First-principles data

the indium aluminum gallium nitride In3AlGa2N6 (P31m, No. 157) was studied in PBEsol, where its m_e* equals 0.09 m₀.

Within PBEsol, the barium lead titanium oxide BaPbTi2O6 (Pmm2, No. 25) (+3% shear strain between [001] and [010]) is found to have a strain energy per atom of 2.929 meV atom⁻¹ and a shearing stress of 2.512 GPa.

InSr2SbO6 (P4/mmm, No. 123) (on the lattice of Ba2InSbO6) was studied in MACE-MPA-0+D3(BJ) (machine-learned potential), where its Hill-averaged shear modulus G_H equals 47.51 GPa, its Hill-averaged Young's modulus equals 122.5 GPa, its elastic tensor component C11 equals 216.6 GPa, its elastic tensor component C12 equals 54.22 GPa, its elastic tensor component C13 equals 41.39 GPa and its elastic tensor component C33 equals 172.3 GPa.

As measured, SnTe (Fm-3m) has a shear modulus of 20.8 GPa (isotropic average of measured elastic constants), a Young's modulus of 51.2 GPa (ultrasonic pulse echo), a Poisson's ratio of 0.267 (isotropic average of measured elastic constants), a longitudinal speed of sound of 3250 m/s (ultrasonic pulse echo), a transverse speed of sound of 1838 m/s and a Debye temperature of 150 K (rock salt, 300 K). Within vdW-DF-cx, rock-salt SnTe (remark: doubtful: the cell's symmetry or starting geometry may have kept it from a lower structure) is found to have a Hill-averaged shear modulus G_H of 27.22 GPa, a Hill-averaged Young's modulus of 67.14 GPa, a Poisson's ratio ν_H in the Hill approximation of 0.233, a polycrystalline longitudinal sound velocity of 3.512 km s⁻¹, a polycrystalline shear wave velocity of 2.071 km s⁻¹ and a θ_D from the mean sound velocity of 214.7 K.

ordered AlP0.5As0.5 (R3m, No. 160) (+1.2% biaxial strain in the (0001) plane) was studied in PET-OMat-S+D3(BJ) (machine-learned potential), where its strain energy per atom equals 3.375 meV atom⁻¹ and its mean in-plane stress (negative in compression) equals 2.043 GPa.

PdNi3Ge2Si2 (Pm) (+2.4% biaxial strain in the (100) plane, other dimensions held) was studied in PBE+rVV10L (remark: doubtful), where its strain energy per atom equals 14.77 meV atom⁻¹.

Experiment gives Ag (Fm-3m) a volume of 17.05 Å³/atom (293 K, diffraction). Within PET-OMAD-S (machine-learned potential), bcc Ag is found to have an average volume per atom of 16.7 Å³/atom.

Ni3Ag3GaBi (Pmm2) was studied in PET-OMat-S (machine-learned potential), where its average volume per atom equals 17.0 Å³/atom.

LuPtSn intermetallic (P-62m, No. 189) was studied in PET-OMat-S (machine-learned potential), where its average volume per atom equals 21.2 Å³/atom.

Within PET-OMat-S (machine-learned potential), CuMgSSe (Pmm2, No. 25) is found to have a Hill-averaged shear modulus G_H of 10.56 GPa, a Hill-averaged Young's modulus of 29.93 GPa, a Poisson's ratio ν_H in the Hill approximation of 0.417, a polycrystalline longitudinal sound velocity of 4.441 km s⁻¹, a polycrystalline shear wave velocity of 1.679 km s⁻¹ and a θ_D from the mean sound velocity of 202.3 K.

CuAsO2 (P4mm) was studied in r2SCAN, where its density of states N(E) averaged over approximately E_F ± 0.2 eV equals 0.263 states/eV per atom and its average v_F equals 6.083 10⁵ m/s.

Ti3P2S3 (P-62m, No. 189) was studied in PET-OMat-S (machine-learned potential) (remark: without LO-TO splitting), where its highest-frequency Γ mode without LO–TO splitting equals 406 cm⁻¹.